First-principles data

Formula; Space group; System; expt.; Method; Result
Mg4H3F5; Imm2; -; -; DFT-PBEsol; K0 78 GPa
AlB2-type titanium diboride; -; (0001)-plane biaxial strain: -4.5%; -; PET-MAD-S 1.6 (machine-learned potential); "elastic strain energy 66.97 meV/atom; average in-plane stress (tensile positive) -28.60 GPa"
MgO; Fm-3m; -1% biaxial strain in the (110) plane; -; rigid-ion Morse (force field); "elastic strain energy 2.058 meV/atom; average in-plane stress (tensile positive) -3.504 GPa"
wurtzite cadmium selenide; -; -; -; DFT (r2SCAN); ΔE relative to the ZB phase -0.05 meV/atom
B1 strontium telluride; -; -1% uniaxial deformation along [001]; -; PET-MAD-S 1.6+D3(BJ) (machine-learned potential); "elastic strain energy 0.976 meV/atom; uniaxial stress (tension positive) -0.889 GPa"
CsAu; Pm-3m; -; volume 38.71 Å³/atom (diffraction); MACE-MPA-0 (machine-learned potential); mean atomic volume 42.1 Å³ per atom
Al4PN3; R3m; -; -; DFT-PBEsol; K0 148 GPa
AlBN2; R3m; -1% uniaxial strain along [0001]; -; DFT-PBEsol; mean atomic volume 8.1 Å³ per atom